Calculated properties

At the DFT (r2SCAN) level, Ag$_{2}$InAsS$_{4}$ in Aem2, orthorhombic shows a ρ$_{calc}$ of 4.631 g/cm3, a mean nearest-neighbour distance of 2.401 Å, a length of lattice vector a of 7.915 Å, a unit-cell edge length b of 7.777 Å and a c of 12.44 Å.

At the DFT (PBEsol) level, ordered Ta$_{0.5}$Nb$_{0.5}$Ir$_{3}$ in P$\bar{6}$m2, hexagonal (biaxial ε$_{∥}$ = +1.5%, (0001) plane) shows a cell volume per atom of 15.0 Å3/atom.

According to PET-MAD-S 1.6 (machine-learned potential), MoAlO$_{2}$ in R$\bar{3}$m, rhombohedral has a cell volume per atom of 11.1 Å3/atom.

At the optB88-vdW level, ordered Cu$_{5}$Al$_{0.5}$In$_{0.5}$ in P$\bar{6}$2m, hexagonal (biaxial ε$_{∥}$ = -2%, (0001) plane) shows a computed bandgap of 0.00 eV.

According to optPBE-vdW, FeInF$_{6}$ in R$\bar{3}$m, rhombohedral (remark: not the ground state) has a cell volume per atom of 11.6 Å3/atom.

According to rSCAN, RuSi in Fm$\bar{3}$m, cubic has a DOS near E$_{F}$ (about ±0.2 eV) of 0.372 states/eV per atom.

According to DFT (LDA), CH$_{4}$N$_{2}$Se in P$\bar{4}$2$_{1}$m, tetragonal (biaxial ε$_{∥}$ = +2%, (001) plane) has an orientationally averaged effective hole mass (harmonic average) of 2.269 m_0.

At the LAK level, BaIrAlO$_{6}$ in P312, trigonal shows a DOS near E$_{F}$ (about ±0.4 eV) of 0.500 states/eV per atom.

According to BEEF-vdW, MnPtAl in P6$_{3}$/mmc, hexagonal has an elastic tensor component C$_{13}$ of 56.24 GPa, an elastic tensor component C$_{33}$ of 139.0 GPa, an elastic tensor component C$_{44}$ of 27.47 GPa, a maximum local spin moment of 3.646 μB, a Poisson's ratio from the Hill-averaged bulk and shear moduli of 0.326 and a longitudinal acoustic velocity (polycrystalline average) of 4.140 km/s.

At the PET-OMAD-S (machine-learned potential) level, CaZrN$_{2}$ in Imma, orthorhombic shows a relative energy E$_{rel}$ (reference: R$\bar{3}$m ordering) of 123.3 meV/atom.

At the r2SCAN+D3(BJ) level, W2SeTe3 in Pm (+0.75% biaxial strain in the (001) plane) shows a cell volume per atom of 25.5 Å3/atom.

According to DFT (r2SCAN), Ni$_{5}$Co$_{2}$Pt$_{4}$ in Cm, monoclinic has a DOS near E$_{F}$ (about ±0.4 eV) of 0.937 states/eV per atom, a spin polarisation near the Fermi level of -66.32 % and a maximum local spin moment of 2.119 μB.

According to DFT (r2SCAN), Pd3Au3In2 in Pmmm (-0.5% uniaxial strain along [001]) has a length of lattice vector a of 4.132 Å, a unit-cell edge length b of 4.149 Å, a c of 7.966 Å, a ρ$_{calc}$ of 13.86 g/cm3, a mean nearest-neighbour distance of 2.846 Å and a shortest Pd–neighbor distance in the first coordination shell of 2.820 Å.

According to DFT (r2SCAN), AuTlI$_{4}$ in C2/m, monoclinic (1 GPa) has a cell volume per atom of 38.7 Å3/atom.

At the DFT (r2SCAN) level, α-UH₂O₄ (+3% biaxial strain in the (100) plane) shows a computed bandgap of 2.33 eV.

According to DFT (r2SCAN), BaCu$_{2}$GeS$_{4}$ in I$\bar{4}$2m, tetragonal has a cell volume per atom of 21.4 Å3/atom. As measured, BaCu2GeS4 (P31) has a volume of 21.65 Å³/atom (diffraction).

At the PET-OMat-S (machine-learned potential) level, Mn2Hf2CSi2 in I4/mmm shows a cell volume per atom of 13.7 Å3/atom.

At the DFT (PBEsol) level, BiMoN$_{3}$ in Ama2, orthorhombic (remark: doubtful: two programs disagree under PBEsol) shows an index of refraction at 589 nm of 4.183.

At the DFT (r2SCAN) level, C14 YOs$_{2}$ in P6$_{3}$/mmc, hexagonal (biaxial ε$_{∥}$ = +2.4%, (0001) plane) shows a length of lattice vector a of 5.398 Å, a c of 8.621 Å, a ρ$_{calc}$ of 14.33 g/cm3, a mean nearest-neighbour distance of 2.780 Å, a shortest Y–neighbor distance in the first coordination shell of 3.110 Å and a longest Y bond length in the first coordination shell of 3.320 Å. In the lab, unstrained YOs2 (hexagonal Laves C14, MgZn2-type, P63/mmc) shows a = 5.307, c = 8.79 Å (300 K, powder XRD).

According to DFT (PBEsol), CdAl2O4 in P-42m (on the lattice of CdGa2O4) has a K$_{0}$ of 85 GPa.

According to DFT (PBEsol), cubic Mn₂WNb in Pm-3m, #221 has an E$_{f}$ of -0.03 eV atom⁻¹.

According to PET-OMat-S (machine-learned potential), W$_{3}$Co$_{4}$Ag in P3m1, trigonal has a lowest optical-branch frequency at the BZ center (negative for an imaginary mode) of 21.54 cm^-1.

According to rVV10, Pb$_{3}$O$_{4}$ in P2$_{1}$/c, monoclinic (in the unit cell of Sn$_{3}$O$_{4}$) has a mean nearest-neighbour distance of 2.204 Å and a Pb-site bond distance averaged over the first neighbor shell of 2.228 Å.

According to AM05, AgCuAu$_{2}$Sn$_{2}$ in Immm, orthorhombic (uniaxial ε_[100] = +2%, ε$_{⊥}$ = 0) has a DOS near E$_{F}$ (about ±0.2 eV) of 0.349 states/eV per atom, an energy relative to the unstrained structure of 2.887 meV/atom and a σ (uniaxial, tension positive) of 2.188 GPa.

According to SCAN, Au$_{4}$Ag in I4/m, tetragonal has a DOS near E$_{F}$ (about ±0.2 eV) of 0.264 states/eV per atom.

According to DFT (LDA), PdSi$_{2}$ in C2/m, monoclinic has a DOS near E$_{F}$ (about ±0.2 eV) of 0.276 states/eV per atom.

At the DFT (LDA) level, B4 MgS shows a cell volume per atom of 22.3 Å3/atom. Experiment gives MgS (Fm-3m) a volume of 17.61 Å³/atom (diffraction).

According to DFT (r2SCAN), RuAgCu$_{2}$ in P2/m, monoclinic has a shortest Cu–neighbor distance in the first coordination shell of 2.545 Å and a longest Cu bond length in the first coordination shell of 2.775 Å.

At the DFT (r2SCAN) level, L21 Co$_{2}$FeGa shows a DOS near E$_{F}$ (about ±0.2 eV) of 0.398 states/eV per atom, an average v$_{F}$ of 4.919 10⁵ m/s, a spin polarisation near the Fermi level of -7.70 %, a modulus of rigidity (Hill average) of 105.0 GPa, an aggregate Young's modulus Y (VRH) of 268.4 GPa and an elastic tensor component C$_{11}$ of 281.9 GPa.

According to HSE06+D3, CS2 in P42/mnm has a computed bandgap of 4.06 eV.

According to DFT (PBEsol), NaCl-type YSb has a ρ$_{calc}$ of 6.115 g/cm3, a mean nearest-neighbour distance of 3.058 Å, a length of lattice vector a of 6.116 Å and a mean bond length between the Y site and its 6 nearest neighbours of 3.058 Å. When YSb (Fm-3m) is measured, the density is 5.97 g/cm³ (cubic) and a = 6.165 Å (NaCl type).

At the DFT (r2SCAN) level, Ga$_{4}$Al$_{3}$InAs$_{6}$Sb$_{2}$ in Cm, monoclinic shows an E$_{f}$ of -0.40 eV atom⁻¹.